Computed values

Q: What does PBE+D3(BJ)-ATM give for NaLiO2 [P3m1]?
A: The volume is 10.4 Å3/atom.

Task: estimate the PET-OMat-S (machine-learned potential) result for RuNiSi4 [R-3m] (at 3 GPa).
Answer: volume 14.1 Å3/atom

Task: estimate the r²SCAN result for MnFe2Ni9 [P4/mmm].
Answer: magnetization M 1.34 μB/atom

Task: estimate the r²SCAN result for Rb3NaNi2F8 [P-3m1].
Answer: largest on-site spin moment 1.740 μB

Q: What does GGA-PBEsol give for Cs2Sr8Si3S5 [Fmm2] (remark: doubtful)?
A: The electronic density of states near the Fermi level (within about 0.4 eV) is 0.448 states/eV per atom.

Task: estimate the r²SCAN result for Na4HgP2 [R-3m].
Answer: a-axis lattice constant 4.978 angstrom, c-axis lattice parameter 25.55 angstrom, theoretical density 3.222 g/cc and ⟨d_NN⟩ 2.688 angstrom
Experiment gives it a = 5.008, c = 25.447 Å (diffraction).

Q: What does r²SCAN give for Cu2PdSn [P21/m]?
A: The a-axis lattice constant is 4.799 angstrom, the lattice parameter b is 4.450 angstrom, the c-axis lattice parameter is 5.535 angstrom, the theoretical density is 9.899 g/cc, the ⟨d_NN⟩ is 2.621 angstrom and the β (conventional cell) is 91.27 degrees.

Q: What does r²SCAN give for Ti3HfCN3 [R3m]?
A: The a-axis lattice constant is 3.073 angstrom, the c-axis lattice parameter is 30.00 angstrom, the theoretical density is 7.638 g/cc, the ⟨d_NN⟩ is 2.155 angstrom, the shortest N nearest-neighbour distance is 2.130 angstrom and the longest N–X distance (X = first-shell neighbor) is 2.211 angstrom.

Task: estimate the GGA-PBEsol result for Zn2SSe [R-3m].
Answer: volume 17.1 Å3/atom

Q: What does GGA-PBEsol give for Na2H3CO4F [P21/m] (-1% biaxial strain in the (010) plane)?
A: The volume is 9.7 Å3/atom.

Task: estimate the PET-OMat-S (machine-learned potential) result for YMn3V3Ge6 [P6mm] (remark: without LO-TO splitting).
Answer: highest phonon wavenumber at q = 0 (without LO–TO splitting) 309 cm⁻¹

Task: estimate the PBE+U result for Cs2AgFe3F12 [C2/m].
Answer: a-axis lattice constant 13.17 angstrom, lattice parameter b 7.613 angstrom, c-axis lattice parameter 7.658 angstrom and β (conventional cell) 125.0 degrees

Q: What does WC give for Ni2SSe [P-4m2]?
A: The electronic density of states near the Fermi level (within about 0.4 eV) is 1.040 states/eV per atom.

Q: What does GGA-PBE give for Fe2CoNiB4 [Pm]?
A: The formation energy per atom is -0.36 eV/atom.

Q: What does r²SCAN give for In3Sn [Cmmm] (+1.5% biaxial strain in the (010) plane)?
A: The electronic density of states near the Fermi level (within about 0.2 eV) is 0.446 states/eV per atom, the strain energy per atom is 2.863 meV/atom and the average of the two in-plane principal stresses (tension taken as positive) is 1.149 GPa.

Q: What does GGA-PBEsol give for Cd2ZnTe3 [I-4m2] (at 1 GPa)?
A: The a-axis lattice constant is 4.454 angstrom, the c-axis lattice parameter is 18.97 angstrom, the theoretical density is 5.938 g/cc, the ⟨d_NN⟩ is 2.708 angstrom, the shortest Te nearest-neighbour distance is 2.639 angstrom and the longest Te–X distance (X = first-shell neighbor) is 2.782 angstrom.

Task: estimate the revPBE result for Ni [Im-3m].
Answer: magnetization M 0.58 μB/atom
In experiments on Ni (bcc, Im-3m), the saturation moment per atom is 0.52 μB (film, grown on GaAs(100), thickness up to 3.5 nm).

Task: estimate the GGA-PBEsol result for FeTaO2Se2 [P2/m].
Answer: volume 15.6 Å3/atom

Q: What does PET-MAD-S 1.6 (machine-learned potential) give for VTaSi2 [Cmmm] (remark: without LO-TO splitting)?
A: The highest phonon wavenumber at q = 0 (without LO–TO splitting) is 399 cm⁻¹.

Q: What does CHGNet 0.3.0 (machine-learned potential) give for fcc Pd?
A: The isotropic aggregate V_P is 4.202 km/s, the aggregate shear-wave velocity V_S is 1.635 km/s and the elastic-constant Debye temperature T_D is 221.6 K.
Experimentally, it has a longitudinal speed of sound of 4.68 km/s (polycrystal), a transverse speed of sound of 1.958 km/s (298 K, quasi-isotropic) and a Debye temperature of 274 K (bulk value).

Task: estimate the GGA-PBE result for BiFeO3 [R3m].
Answer: largest on-site spin moment 3.709 μB
Experimentally, BiFeO3 (R3c) has an ordered moment of 3.9 μB (for Fe, give or take 0.2, including the spin that spreads onto neighbouring oxygen, at 5 K, by inelastic neutron scattering, on a single crystal).

Task: estimate the GGA-PBE result for half-Heusler TaFeSb [F-43m] (+3% uniaxial strain along [110]).
Answer: theoretical density 11.14 g/cc, ⟨d_NN⟩ 2.555 angstrom, shortest Ta nearest-neighbour distance 2.547 angstrom, longest Ta–X distance (X = first-shell neighbor) 2.633 angstrom and average lateral strain -0.820 %

Q: What does GGA-PBE give for Ti3Ni5P4 [Pm]?
A: The formation energy per atom is -0.93 eV/atom.

Task: estimate the GGA-PBE result for BaPI [Cc] (+1.6% biaxial strain in the (010) plane).
Answer: softest optical mode frequency at q = 0 (negative if unstable) 26.67 cm⁻¹

Task: estimate the GGA-PBE result for CoAgAl2 [P4/mmm] (-3% biaxial strain in the (001) plane, other dimensions held).
Answer: electronic density of states near the Fermi level (within about 0.2 eV) 0.372 states/eV per atom, spin polarisation of the electronic states near the Fermi level 15.03 % and largest on-site spin moment 0.422 μB

Q: What does PET-OMAD-S (machine-learned potential) give for ZrTiN2 [P-6m2] (+1.5% biaxial strain in the (0001) plane)?
A: The volume is 10.8 Å3/atom.

Task: estimate the r²SCAN result for Ba2NiSeO6 [Fm-3m].
Answer: magnetization M 0.00 μB/atom

Q: What does r²SCAN+rVV10 give for a two-dimensional (2D) nanosheet of Sb2S3?
A: The ionization potential is 6.06 eV.

Task: estimate the PBE+D3(BJ) result for Cd2AsBr [P3m1].
Answer: volume 30.9 Å3/atom

Task: estimate the GGA-PBE result for PbTe [P63/mmc] (-3% biaxial strain in the (0001) plane).
Answer: a-axis lattice constant 4.433 angstrom, c-axis lattice parameter 8.175 angstrom, theoretical density 7.993 g/cc, ⟨d_NN⟩ 3.275 angstrom, shortest Pb nearest-neighbour distance 3.275 angstrom and longest Pb–X distance (X = first-shell neighbor) 3.275 angstrom
In experiments on unstrained PbTe (NaCl-type, Fm-3m), the density is 8.219 g/cm³.

Task: estimate the SevenNet-0 (machine-learned potential) result for La2Fe3AuSi4 [P-4m2] (remark: not the ground state; without LO-TO splitting).
Answer: highest phonon wavenumber at q = 0 (without LO–TO splitting) 393 cm⁻¹

Task: estimate the GGA-PBE result for Ba2LaTaO6 [R-3] (-1.5% uniaxial strain along [0001]).
Answer: volume 16.5 Å3/atom